Computed values

Mn2Ni2N (space group Cmmm), at 12 GPa / DFT-PBE / D(E) averaged from about 0.2 eV below to about 0.2 eV above EF: 0.735 states/eV per atom / spin polarisation of the electronic states near the Fermi level: -26.50 % / largest local spin magnetic moment μ_spin: 2.612 μB
Mn5C2 (space group C2/c, no. 15) / DFT-PBEsol / D(E) averaged from about 0.4 eV below to about 0.4 eV above EF: 1.102 states/eV per atom
PbSnSeTe (space group P4/mmm), -3% biaxial strain in the (001) plane / DFT (LDA) / calculated electronic band gap: 0.00 eV
Au4InBi (space group R3), +3% uniaxial strain along [0001] / DFT-PBEsol / cell volume per atom: 20.3 Å^3/atom
MoV2NbO6 (space group R3, no. 146) / PW91 (remark: doubtful) / largest local spin magnetic moment μ_spin: 1.609 μB
ZnFe2HfO6 (space group R3), +2.25% shear strain between [0001] and [11-20] / DFT-PBE / E(ε) − E(0): 0.715 meV/atom / tangential stress: 0.917 GPa
Ti3SiO8 (space group P2/m, no. 10) / DFT-PBE (remark: doubtful: it includes the strain energy of another functional's geometry) / formation enthalpy: -2.86 eV atom⁻¹
MgZnO2 (space group P3m1), +2% biaxial strain in the (0001) plane, other dimensions held / DFT-PBE / E(ε) − E(0): 8.262 meV/atom / mean in-plane normal stress in the tension-positive convention: 5.358 GPa
HfSiO4 (space group P21) / DFT-PBEsol / cell volume per atom: 20.8 Å^3/atom [experiment: HfSiO4 (I41/amd): volume 10.73 Å³/atom (diffraction)]
Ni2CoW (space group Pmmm, no. 47) / DFT-PBEsol (remark: not the ground state) / calculated electronic band gap: 0.00 eV
ordered In0.5Ga0.5N (space group R3m, no. 160), -0.5% axial strain in the [0001] direction / PET-OMat-S (machine-learned potential) / cell volume per atom: 13.9 Å^3/atom
PtMn3 (space group P-4m2, no. 115) / DFT-r2SCAN / D(E) averaged from about 0.4 eV below to about 0.4 eV above EF: 0.545 states/eV per atom / largest local spin magnetic moment μ_spin: 3.775 μB [experiment: PtMn3 (phase not stated): ordered moment 3 μB (for Mn, 77 K, atomically ordered)]
Y2BeAs2Te (space group P-6m2, no. 187) / PW91 / electron effective mass: 0.58 m_0
SnZrS4, nanosheet / DFT-HSE06 / E_vac − E_VBM: 7.24 eV
AlNi8Ta3 (space group R3m, no. 160) / revPBE / D(E) averaged from about 0.4 eV below to about 0.4 eV above EF: 1.006 states/eV per atom
NbLi3O8 (space group I-42m, no. 121) / MACE-MPA-0 (machine-learned potential) / K0: 58 GPa
Ni2CaGe2 (space group I4/mmm, no. 139), at the lattice parameters of CaNi2Si2 / DFT-PBE / D(E) averaged from about 0.2 eV below to about 0.2 eV above EF: 0.595 states/eV per atom
CaLiP (space group P-62m, no. 189), under biaxial strain of +1% in the (0001) plane / rSCAN / electron effective mass: 0.38 m_0
ZnPbSeTe (space group Fmmm, no. 69), at 2 gigapascals / DFT-PBEsol / lattice constant a: 7.357 Å / b-axis lattice constant: 8.928 Å / c: 11.83 Å / ρ_calc: 8.191 g/cm^3 / average nearest-neighbor distance: 2.856 Å / minimum first-shell coordination distance d_min of Pb: 2.812 Å
TaW2MoS8 (space group Pmm2) / DFT-PBE / D(E) averaged from about 0.4 eV below to about 0.4 eV above EF: 0.216 states/eV per atom
Si3C (space group P-4m2, no. 115) / MACE-MPA-0 (machine-learned potential) (remark: doubtful: it relaxed to a cell whose proportions differ from the given one's by over 8%) / minimum optical phonon frequency ω_min at the Γ point (imaginary modes negative): 187.4 cm^-1
ReSSe (space group P-3m1, no. 164) / PBE+D3(BJ) (remark: doubtful) / c: 12.54 Å
Zn2SnTe3 (space group I4/mmm, no. 139) / DFT-PBE / D(E) averaged from about 0.2 eV below to about 0.2 eV above EF: 0.304 states/eV per atom
B2NSb (space group P3m1), on the lattice of B2NAs / DFT-r2SCAN / D(EF): 0.220 states/eV per atom
YIn4N5 (space group I4/m), -0.75% biaxial strain in the (001) plane / DFT-r2SCAN / directionally averaged hole effective mass (harmonic mean): 0.594 m_0 / E(ε) − E(0): 1.663 meV/atom / mean in-plane normal stress in the tension-positive convention: -2.532 GPa
Al2InCo6Fe3 (space group Immm, no. 71), under biaxial strain of -2.4% in the (001) plane / DFT-PBEsol / cell volume per atom: 11.3 Å^3/atom
HgCuSBr (space group Pmma, no. 51), under biaxial strain of +3% in the (100) plane / DFT-PBE / E(ε) − E(0): 5.231 meV/atom / mean in-plane normal stress in the tension-positive convention: 1.116 GPa
Sc2AgCuCl8 (space group P-4) / DFT-PBEsol / electron effective mass: 0.94 m_0
Zn3S2Se (space group P3m1, no. 156), (11-20) plane strained biaxially by +2.4%, remaining dimensions unchanged / DFT (LDA) / electron effective mass: 0.11 m_0
ZnNaAs (space group P4/nmm, no. 129), at the lattice parameters of NaZnSb / PET-OMAD-S (machine-learned potential) / minimum optical phonon frequency ω_min at the Γ point (imaginary modes negative): 63.01 cm^-1
AlInCdO4 (space group Imma, no. 74) / MACE-MPA-0 (machine-learned potential) / Hill shear modulus: 56.22 GPa / Young's modulus (Voigt–Reuss–Hill average): 148.9 GPa
Al4Te2SeS (space group P3m1), +2% uniaxial strain along [1-100], other dimensions held / GLLB-SC / calculated electronic band gap: 1.77 eV